* PbBi₂HfO₆ [R3]: MS-PBEl theoretical Eg 2.5 eV
* Nb2W3Al [R-3m]: DFT-r2SCAN bulk resistivity at room temperature 20 μΩ cm
* Mg2SeTe [R-3m]: DFT-HSE06 theoretical Eg 1.1 eV
* Rh₄SbAs₃Se₄ [R3]: DFT-r2SCAN hole effective mass mh* harmonically averaged over directions 0.361 m_0, highest zone-center phonon frequency of the computed cell 276.0 cm⁻¹, E_mix (ref. RhSbSe and RhAsSe, both P213) 20.68 meV per atom
* KLiSnS₂ [C2/m], under 2 GPa: DFT-r2SCAN softest optical mode frequency at q = 0 (negative if unstable) 29.25 cm⁻¹
* hexagonal gallium monophosphide, uniaxially strained by -0.8% along [112̄0]: DFT (LDA) cell volume per atom 20 A^3/atom; vs expt.: unstrained GaP (F-43m): volume 20.24 Å³/atom (diffraction)
* Mn3ReGa4Si4 [I4mm]: DFT-PBEsol transverse wave speed cT in a polycrystalline solid 4.023 km s⁻¹, elastic-constant Debye temperature TD 570.6 K
* NiMoO₃ [R3̄], (0001)-plane biaxial strain: +2%: DFT-r2SCAN cell volume per atom 10 A^3/atom
* MgZnTiSnO₆ [R3]: DFT-PBEsol hole effective mass mh* harmonically averaged over directions 1.474 m_0, GH 60.82 GPa, Hill-averaged Young's modulus 161.2 GPa, elastic stiffness coefficient c11 290.8 GPa, elastic stiffness coefficient c12 136.8 GPa, elastic stiffness coefficient c13 84.99 GPa
* LaPdNiZn [R3m]: MS1 formation enthalpy -0.5 eV atom⁻¹
* RhPt2Zn [P4/mmm]: PET-MAD-S 1.6 (machine-learned potential) elastic stiffness coefficient c44 100.8 GPa, Poisson's ratio from the Hill-averaged bulk and shear moduli 0.339, aggregate compressional wave velocity VP 4.426 km s⁻¹, transverse wave speed cT in a polycrystalline solid 2.184 km s⁻¹, elastic-constant Debye temperature TD 300.1 K
* Sr₂CrNbO₆ [C2/m]: DFT-r2SCAN (remark: not the ground state; doubtful) hole effective mass mh* harmonically averaged over directions 2.943 m_0
* Ga₂NP [P3m1]: DFT-r2SCAN cell volume per atom 16 A^3/atom
* SrCdO₂ [R3̄m]: PET-OMAD-S (machine-learned potential) bulk modulus K 108 GPa
* WMoS4 [P-6m2], -3% uniaxial strain along [11-20]: r2SCAN+D3(BJ) cell volume per atom 18 A^3/atom
* Fe₂AlSi [P4/mmm], (100)-plane biaxial strain: -1.2%: DFT-PBEsol softest optical mode frequency at q = 0 (negative if unstable) 223.4 cm⁻¹
* AlB2-type chromium diboride [P6/mmm], applied [11̄00]–[112̄0] shear of +0.75%: DFT (LDA) magnetic moment per atom 0.0 μ_B/atom
* zinc-blende cobalt mononitride: MACE-MPA-0 (machine-learned potential) cell volume per atom 10 A^3/atom
* PbGeSi₄ [Cm]: DFT-PBEsol (remark: without LO-TO splitting) maximum zone-center phonon frequency (no LO-TO splitting) 493 cm⁻¹
* MnGa2O4 [I-4]: DFT-HSE06 (remark: doubtful: two programs disagree under PBEsol) highest spin magnetic moment among all atomic sites 4.319 μ_B; vs expt.: MnGa2O4 (cubic, Fd-3m): ordered moment 3.6 μB (for Mn, 4.2 K)
* Mg₂Y₃Sc [P4/mmm], uniaxially strained by -1.5% along [100]: PET-OMAD-S (machine-learned potential) E_strain 0.343 meV per atom, uniaxial stress (+ tensile, − compressive) -0.194 GPa
* CsKYInCl₆ [R3]: DFT-PBEsol ε(0) 11
* ZrTi2Te6 [P-31m]: HSE06+D3(BJ) softest optical mode frequency at q = 0 (negative if unstable) 82.84 cm⁻¹
* RhSi₂ [Fm3̄m]: DFT-PBEsol elastic-constant Debye temperature TD 251.8 K